crystal & symmetry & system & theory & calculated min. direct gap [eV] & measured \\
\hline
AlB$_{3}$N$_{4}$ & Pmm2 & - & r²SCAN+rVV10 & 3.336 & - \\
Pb2HfTiO6 & P4/mmm & - & PBE0 & 3.542 & - \\
ordered In$_{0.75}$Ga$_{0.25}$S & - & two-dimensional crystal, keeping the In$_{3}$GaSe$_{4}$ lattice & MS2 & 1.679 & - \\
InS & C2/m & (001) biaxial strain, ε = -1% & revPBE+D3(BJ) & 1.534 & unstrained InS (Pnnm): smallest direct gap 2.44 eV (single crystal, 300 K, optical measurements) \\
TiO$_{2}$ & Fd$\bar{3}$m & (001) biaxial strain, ε = +1.2% & PBE+U & 3.456 & unstrained TiO2 (anatase, I41/amd): smallest direct gap 3.5 eV \\
MgZnRh$_{4}$O$_{8}$ & F$\bar{4}$3m & - & HSE06@PBE & 2.647 & - \\
GeSi$_{2}$O$_{6}$ & C222 & (010) biaxial strain, ε = +0.8% & HSE06@PBE & 6.365 & - \\
In$_{2}$B$_{3}$N$_{5}$ & Fmm2 & at 1 gigapascals & HSE06@PBE & 3.610 & - \\